Calculated properties

When TaZrGe₂ (space group R3̄m, no. 166) is calculated with r²SCAN, the calculated band gap is 0.00 eV.
When cubic BAs (space group F4̄3m, no. 216) ((001) biaxial strain, ε = -1.2%) is calculated with GFN1-xTB (tight binding), the hole mass (harmonic mean over directions) is 0.204 m_e, the energy relative to the unstrained cell is 3.890 meV/atom and the mean in-plane stress, positive in tension is -4.064 GPa.
When InGaSb2N4 (space group I-4) is calculated with PET-OMAD-S (machine-learned potential), the volume is 15.8 Å³ per atom.
When Mg₂SrAs₂ (space group P3̄m1, no. 164) is calculated with PBE0@PBE, the calculated band gap is 2.59 eV.
When ZnTe (space group F-43m) is calculated with PBEsol, the volume is 27.9 Å³ per atom. Measurements on it find a volume of 28.08 Å³/atom (diffraction).
We ran HSE06@PBE on Cs2LiBiCl6 (space group Fm-3m) and found that its calculated band gap is 4.51 eV.
We ran LDA on AlRu₂Ta₃ (space group P4/mmm, no. 123) (remark: doubtful: it includes the strain energy of another functional's geometry) and found that its formation energy is -0.22 eV per atom.
When fluorite CdF₂ (space group Fm3̄m, no. 225) is calculated with WC, the volume is 13.1 Å³ per atom. In experiments on it, the volume is 13.03 Å³/atom (diffraction).
When ordered Si₀.₅Sn₀.₅ (space group P6̄m2, no. 187) is calculated with PET-OMAD-S (machine-learned potential), the bulk modulus is 57 GPa.
We ran PBE on Ta3Nb (space group Fm-3m) and found that its volume is 18.2 Å³ per atom.
We ran r²SCAN on B2 WMo (space group Pm-3m) and found that its resistivity at 300 K is 6.2 μΩ cm.
When Zn₂CaSb₂ (space group P3̄m1, no. 164) is calculated with PBEsol, the calculated band gap is 0.00 eV. As measured, it has a band gap of 0.26 eV (polycrystal, thermal gap from the Seebeck maximum).
We ran PBE+D3(BJ) on orthorhombic SiS₂ (ε_[100] = +1.2%, uniaxial) and found that its bulk modulus is 17 GPa.
When Ta₂Si (space group I4/mcm, no. 140) ((110) biaxial strain, ε = +3%) is calculated with r²SCAN, the electron-phonon coupling constant λ is 0.536 and the electrons' mean free path at 300 K is 3.954 nm.
When B2 CuSc (space group Pm3̄m, no. 221) is calculated with PBE, the calculated band gap is 0.00 eV. Measurements on it find a band gap of 0 eV (CsCl type, a metal, no gap).
When TaW2 (space group I4/mmm) is calculated with PBEsol, the density is 18.68 g/cm³, the mean distance to the nearest neighbour is 2.745 Å, the lattice constant a is 3.186 Å, the lattice constant c is 9.607 Å and the mean distance from the W site to its 12 nearest neighbours is 2.897 Å.
We ran HSE06@PBE on cristobalite-type BPO₄ (space group I4̄, no. 82) ((100) biaxial strain, ε = +3%) and found that its calculated band gap is 9.02 eV.
When Tl₂SiF₆ (space group Fm3̄m, no. 225) is calculated with PBEsol, the mean electron effective mass is 0.53 electron masses.
We ran rSCAN on AlOs (space group Pm3̄m, no. 221) and found that its volume is 13.5 Å³ per atom.
We ran HSE06@PBE on wurtzite GaN (ε_[0001] = -3%, uniaxial) and found that its calculated smallest direct gap is 3.272 eV. In experiments on unstrained GaN (wurtzite, P63mc), the band gap is 3.44 eV (300 K).
When Zn₂MgO₃ (space group I4/mmm, no. 139) (ε_[001] = -0.75%, uniaxial) is calculated with PET-OMat-S (machine-learned potential), the mean lattice thermal conductivity at 300 K is 8.606 W/(m K), the lattice thermal conductivity across the c axis at 300 K is 9.019 W/(m K) and the mean lattice thermal conductivity at 300 K with a single isotope of each element is 8.691 W/(m K).
When α-Ga₂O₃ (space group R3̄c, no. 167) is calculated with HSE06@PBE, the calculated smallest direct gap is 4.610 eV. When it is measured, the smallest direct gap is 5.3 eV (α (corundum)).
When ZnSr₂N₂ (space group I4/mmm, no. 139) (at p = 5 GPa) is calculated with PBE+D4, the calculated smallest direct gap is 0.840 eV.
When AlBAs2 (space group R3m) is calculated with PET-OMat-S (machine-learned potential), the volume is 18.7 Å³ per atom.